Simulation summary

UPt2Zn4 (P4_2/mnm) by DFT (r2SCAN) -> density 12.45 g/cm3, ΔE vs. competing phases -34 meV per atom, cohesive energy of the solid 3.83 eV/atom, DOS at EF 0.47 per eV per atom
chalcopyrite CdSnP2 (I-42d) by the study of doping limits (r2SCAN, against HSE06's band edges) -> p-type Fermi level limit above Ev 0.15 eV, n-type doping limit below the conduction band minimum -0.38 eV
V2TcOs (Fm-3m) by DFT (r2SCAN) -> net magnetic moment μ 0.15 μB/atom
BaBiO3 (Pm-3m), (310) face by DFT (r2SCAN) (remark: perhaps lowered by a distortion) -> specific surface energy 0.55 J m⁻²
Nb3Mo2Ru (P4/mmm) by DFT (r2SCAN) -> E_f -0.21 eV/atom
Ga2AlN3 (Imm2) by hybrid DFT (HSE06) -> calculated electronic band gap 3.77 eV [experiment: Ga2AlN3 (alloy, P63mc): band gap = 4.09 eV (film, photoluminescence peak)]
AlBO3 (Cc) by hybrid DFT (HSE06) -> calculated electronic band gap 6.72 eV
In2AlN3 (Cmc2_1) by DFT (r2SCAN) (remark: no self-trapped carrier was found) -> self-trapping energy for holes 0.00 eV